Crystal, Symmetry, Case, Method, Remark, Result, experimental value
tetragonal Fe2B, I4/mcm, -, PBEsol, -, density of states within about 0.4 eV of the Fermi level 0.875 states/eV per atom; spin polarisation near the Fermi level -4.74 %; largest spin moment on one atom 1.693 μB, "ordered moment 1.9 μB (tetragonal CuAl2-type, for Fe)"
In3GaP4, Pm-3m, -, TPSS, -, density of states within about 0.4 eV of the Fermi level 0.455 states/eV per atom, -
CaRuBN, #129, -, PBEsol, -, density of states within about 0.4 eV of the Fermi level 0.517 states/eV per atom, -
PdNi4In, #216, "copper-on-nickel substitution (CuNi), with 6.25% copper", PBEsol, -, density of states within about 0.4 eV of the Fermi level 1.132 states/eV per atom, -
Zr6Sn2O, P4/mnc, -, rev-vdW-DF2, -, density of states within about 0.4 eV of the Fermi level 0.696 states/eV per atom, -
TaMo3Se7Te, #156, "bromine-on-tellurium substitution (BrTe), 1 in every 4 substituted", rVV10, "doubtful: the cells may differ in a second way, such as a distortion that only some of them made, so their differences needn't come from the stated change", density of states within about 0.4 eV of the Fermi level 0.291 states/eV per atom, -
Mn2Ni, #62, -, PBEsol, doubtful, density of states within about 0.4 eV of the Fermi level 1.003 states/eV per atom; spin polarisation near the Fermi level 0.10 %; largest spin moment on one atom 2.282 μB, -
Ag7In6, #166, -, r2SCAN+D4, doubtful, density of states within about 0.4 eV of the Fermi level 0.324 states/eV per atom, -
Cu2InMnSe4, I-42m, "Ni substituting for Mn, 1 in 4", LDA, -, density of states within about 0.4 eV of the Fermi level 0.467 states/eV per atom; spin polarisation near the Fermi level 26.30 %; net spin moment of the cell 13.48 μB; largest spin moment on one atom 4.216 μB, -
Ta6VMo5C2N6, Cm, close pair, r2SCAN+D3(BJ)-ATM, -, density of states within about 0.4 eV of the Fermi level 0.429 states/eV per atom, -
Hf5AgSn3, #193, -, r2SCAN-L, -, density of states within about 0.4 eV of the Fermi level 0.683 states/eV per atom, -
TiCoNiZn, #216, "platinum-on-cobalt substitution (PtCo), 1 in every 8 substituted", r2SCAN, -, density of states within about 0.4 eV of the Fermi level 0.741 states/eV per atom, -
InSnSb2, #166, -, PBEsol, -, density of states within about 0.4 eV of the Fermi level 0.504 states/eV per atom, -
V5Ru6Si, #65, -, PBEsol, -, density of states within about 0.4 eV of the Fermi level 1.038 states/eV per atom, -
Fe2IrCo2NiGa2, P-4m2, -, PBEsol, -, density of states within about 0.4 eV of the Fermi level 0.692 states/eV per atom; spin polarisation near the Fermi level -44.48 %; largest spin moment on one atom 2.808 μB, -
Y21Se13Cl, P3, -, mBEEF, -, density of states within about 0.4 eV of the Fermi level 0.662 states/eV per atom, -